PET-MAD-S 1.6+D3(BJ) (machine-learned potential) predicts that Ga1 In3 S1 Se3 (Cm) has a V/N of 27.2 Å^3/atom.
rVV10 gives InSiTe3 (P-31m) (+1.6% biaxial strain in the (0001) plane) a V/N of 32.8 Å^3/atom.
SCAN+rVV10 predicts that rhombohedral LaAlO3 (R-3c) has a V/N of 10.8 Å^3/atom. When it is measured, the volume is 11.05 Å³/atom (diffraction).
PBEsol gives C1 Ti1 V2 (Cmcm) a V/N of 11.2 Å^3/atom.
r2SCAN predicts that Ru1 Ta5 (C2/m) has a V/N of 17.1 Å^3/atom.
vdW-DF-cx gives Nb2NiAl3 (P63/mmc) a V/N of 14.8 Å^3/atom.
r2SCAN predicts that Cr1 Cu1 Nb2 (Fm-3m) has a V/N of 14.9 Å^3/atom.
HISS+SOC predicts that Hf3TiCN3 (Amm2) has a V/N of 11.2 Å^3/atom.